First-principles data

* MoReSe4 (Cm): DFT (PBEsol) D(E) averaged from about 0.2 eV below to about 0.2 eV above E$_F$ 0.397 states/eV per atom
* CsCl-type PdAl(110) surface, 8.6-Å-thick slab: DFT (PBEsol) D(E) averaged from about 0.2 eV below to about 0.2 eV above E$_F$ 0.397 states/eV per atom
* FeB-type titanium monosilicide(001) surface (Pnma), 12.3-Å-thick slab: MS2 D(E) averaged from about 0.2 eV below to about 0.2 eV above E$_F$ 0.713 states/eV per atom
* orthorhombic Ag$_2$CuSn(100) surface (Pmn2$_1$), 6.9-Å-thick slab: DFT (PBE) D(E) averaged from about 0.2 eV below to about 0.2 eV above E$_F$ 0.321 states/eV per atom
* Hf3CN2 (I4/mmm), (110) surface, 6.9 Å film: r2SCAN meta-GGA D(E) averaged from about 0.2 eV below to about 0.2 eV above E$_F$ 0.215 states/eV per atom
* rhombohedral NiPt (R$\bar{3}$m): DFT (PBE) D(E) averaged from about 0.2 eV below to about 0.2 eV above E$_F$ 1.460 states/eV per atom, average band velocity magnitude at E$_F$ 3.280 10⁵ m/s, near-E$_F$ spin polarization -67.42 %, max. atomic spin moment m$_s$ 0.806 μ_B; vs experiment: Ni0.5Pt0.5 (alloy, Fm-3m): ordered moment 0.28 μB (for Ni, magnetic diffuse neutron scattering)
* tetragonal TiMoN(110) surface (I4$_1$md), 7.4-Å-thick slab: SCAN D(E) averaged from about 0.2 eV below to about 0.2 eV above E$_F$ 0.745 states/eV per atom
* orthorhombic TaVP$_2$(100) surface (Imm2), 8.0-Å-thick slab: DFT (PBEsol) D(E) averaged from about 0.2 eV below to about 0.2 eV above E$_F$ 0.836 states/eV per atom